First-principles data

When the (100) surface of Pt2AuAg8 in C2/m (21.0 Å film) is calculated with HSE06, the calculated band gap is 0.0 eV.

We ran SOGGA on the (100) surface of perovskite LuGaO3 in No. 62 (d_slab = 5.5 Å) and found that its calculated band gap is 2.5 eV.

We ran HSE06 on CaAl2Se4 in I422 and found that its calculated band gap is 3.7 eV.

We ran LDA on the (110) surface of YScPd2 in P4/mmm (9.5 Å film) and found that its calculated band gap is 0.0 eV.

When the (100) surface of orthorhombic Ga5Ge in No. 65 (d_slab = 11.7 Å) is calculated with HSE06, the calculated band gap is 0.0 eV.

We ran HSE06 on a (100)-oriented slab of BaZrN2 (about 10 Å thick, with lead in place of the outermost barium) and found that its calculated band gap is 2.2 eV.

When the (110) surface of tetragonal Ta3W5 in No. 123 (d_slab = 4.5 Å) is calculated with HISS, the calculated band gap is 0.0 eV.

When the (10-11) surface of Y2C electride in R-3m (6.1 Å film) is calculated with r²SCAN, the calculated band gap is 0.0 eV. In experiments on bulk Y2C (R-3m), the band gap is 0 eV (metallic, no gap).

When the (100) surface of tetragonal AgIn4 in No. 87 (d_slab = 10.3 Å) is calculated with HISS, the calculated band gap is 0.0 eV.

When cubic strontium yttrium oxide in No. 227 is calculated with LDA (VWN), the calculated band gap is 3.6 eV. In experiments on SrY2O4 (Pnma), the band gap is 6.1 eV (vacuum-ultraviolet reflectance).

We ran HSE06 on cubic Zr6In2N in No. 225 and found that its calculated band gap is 0.0 eV.

We ran N12 on monoclinic RuFeP4 in No. 10 and found that its calculated band gap is 0.2 eV.

When H2InCl5 in P1 is calculated with HSE06+D3(BJ), the calculated band gap is 4.8 eV.

We ran HSE06 on the (11-20) surface of hexagonal ordered Hf0.5Ti0.5Pd2Al in No. 187 (d_slab = 4.2 Å) and found that its calculated band gap is 0.0 eV.

We ran HISS on the (11-20) surface of hexagonal Mo2CSi in No. 187 (d_slab = 5.9 Å) and found that its calculated band gap is 0.0 eV.

We ran HSE06 on a (010)-oriented slab of Ru2CuAl3 (approximately 12 Å thick, {110} in cubic notation, with iridium replacing the outermost ruthenium) and found that its calculated band gap is 0.0 eV.